tetragonal BaAg2SbAs [P4/mmm], m/n superlattice, m = 2, n = 2; TM; electronic density of states near the Fermi level (within about 0.4 eV): 0.353 states/eV per atom
trigonal SnSeS [P3m1], m/n superlattice, m = 2, n = 2; r²SCAN+D3(BJ); volume: 24.6 Å³/atom
tetragonal Mg2TiVIr2Zn2 [P-4m2], m/n superlattice, m = 1, n = 1; DFT (r2SCAN); density: 9.361 g/cm^3; mean nearest-neighbour (NN) spacing: 2.653 Å; lattice parameter a: 4.363 Å; c-axis length: 6.176 Å; mean nearest-neighbour (NN) distance of titanium for a coordination number of 8: 2.708 Å; mean nearest-neighbour (NN) distance of vanadium for a coordination number of 8: 2.638 Å
tetragonal Ta6RhSb [P-4m2], m/n superlattice, m = 2, n = 2; DFT (r2SCAN); electronic density of states near the Fermi level (within about 0.4 eV): 0.695 states/eV per atom
monoclinic Ni2GaSnAl [P2/m], m/n superlattice, m = 1, n = 1; DFT (r2SCAN); mean nearest-neighbour (NN) distance of gallium for a coordination number of 11: 2.724 Å; mean nearest-neighbour (NN) distance of tin for a coordination number of 11: 2.773 Å
monoclinic Mg2SiGeO6 [C2/m], m/n superlattice, m = 1, n = 1; DFT (r2SCAN); density: 4.739 g/cm^3; mean nearest-neighbour (NN) spacing: 1.871 Å; lattice parameter a: 9.210 Å; length of lattice vector b: 2.748 Å; c-axis length: 6.796 Å; ∠(a, c) of the conventional cell: 91.41 degrees
LaFeGe3 [I4mm]; PET-OMat-S (machine-learned potential); volume: 19.1 Å³/atom [observed: volume = 19.01 Å³/atom (295 K, diffraction)]
monoclinic Mo3WS4Se4 [Pm]; HSE06+D3; volume: 19.0 Å³/atom
orthorhombic WPtRhCo [Pma2], m/n superlattice, m = 2, n = 2; hybrid DFT (HSE06); total magnetic moment per atom: 0.42 μ_B/atom
monoclinic Sr2Y2CuAgSeSTe4 [Cm], m/n superlattice, m = 2, n = 2; hybrid DFT (HSE06); computed Eg: 1.50 eV
monoclinic VPdPt4 [C2/m]; DFT (r2SCAN); lattice parameter a: 4.762 Å; length of lattice vector b: 8.326 Å; c-axis length: 4.738 Å; density: 17.57 g/cm^3; mean nearest-neighbour (NN) spacing: 2.721 Å; ∠(a, c) of the conventional cell: 109.3 degrees
trigonal Au2In3 [P-3m1]; hybrid DFT (HSE06); computed Eg: 0.00 eV
monoclinic LaCuHgAu [C2/m], m/n superlattice, m = 2, n = 2; PET-MAD-S 1.6 (machine-learned potential); formation enthalpy: -0.41 eV atom⁻¹
monoclinic TiGeO4 [P21], m/n superlattice, m = 4, n = 4; hybrid DFT (HSE06); volume: 18.8 Å³/atom
BaCrNiAs2 [I-4m2]; DFT (r2SCAN) (remark: doubtful); total magnetic moment per atom: 0.40 μ_B/atom
tetragonal LaAg2AlPb [P4/mmm], m/n superlattice, m = 2, n = 2; MS-PBEl; electronic density of states near the Fermi level (within about 0.4 eV): 0.451 states/eV per atom
Ta3Ti3WIr5 [Cmm2], 1 + 1 superlattice; PBEsol+SOC (remark: doubtful: it includes the strain energy of another functional's geometry); formation enthalpy: -0.58 eV atom⁻¹
orthorhombic MgCdZn2Se4 [Pmm2]; hybrid DFT (HSE06); average electron effective mass: 0.15 m0
tetragonal cadmium germanium nitride (CdGeN2) [I-42d]; DFT-PBEsol (remark: doubtful); hole effective mass mh* harmonically averaged over directions: 0.272 m0
MAX-phase V2GaC; DFT (r2SCAN); formation enthalpy: -0.61 eV atom⁻¹
monoclinic CaZnP [C2/m]; DFT-PBEsol; polycrystalline transverse sound velocity: 2.934 km s⁻¹; Debye temperature derived from elastic moduli: 355.6 K
orthorhombic nickel monoboride (NiB) [Cmcm]; DFT (r2SCAN); bulk elastic modulus: 277 GPa
triclinic Ni2ZrTi [P-1], m/n superlattice, m = 4, n = 4; PET-OMat-S (machine-learned potential); shear modulus (VRH average): 35.73 GPa; Young's modulus (Voigt–Reuss–Hill average): 98.88 GPa; VRH Poisson's ratio: 0.384; longitudinal sound speed in the polycrystalline material: 5.218 km s⁻¹; polycrystalline transverse sound velocity: 2.265 km s⁻¹; Debye temperature derived from elastic moduli: 306.9 K
tetragonal SrCaPt4Sb4 [P4/nmm], m/n superlattice, m = 2, n = 2; DFT-PBEsol; electronic density of states near the Fermi level (within about 0.4 eV): 0.462 states/eV per atom
tetragonal Am2O2BrCl [P4mm], m/n superlattice, m = 1, n = 1; DFT (r2SCAN); maximum site-projected spin moment: 6.026 μB
WIr4 [I4/m]; DFT (r2SCAN); volume: 14.6 Å³/atom
cubic STO; revTPSS; median energy of optical transitions: 5.679 eV
tetragonal Cd2OTe [I-42d]; TPSS (remark: doubtful: it includes the strain energy of another functional's geometry); formation enthalpy: -0.63 eV atom⁻¹
cubic MnVFeSi [F-43m], m/n superlattice, m = 1, n = 1; DFT-PBEsol (remark: not the ground state); density: 6.868 g/cm^3; mean nearest-neighbour (NN) spacing: 2.461 Å; lattice parameter a: 5.683 Å; mean nearest-neighbour (NN) distance of manganese for a coordination number of 8: 2.461 Å; mean nearest-neighbour (NN) distance of iron for a coordination number of 8: 2.461 Å
monoclinic Hf2Zr2S7Te [Cm]; DFT (LDA); electronic density of states near the Fermi level (within about 0.4 eV): 0.171 states/eV per atom
BaNiSn [C2/m]; DFT (r2SCAN); formation enthalpy: -0.50 eV atom⁻¹
La2Y2GePTe2 [Cmmm], 3 + 3 superlattice; DFT-PBEsol; volume: 28.1 Å³/atom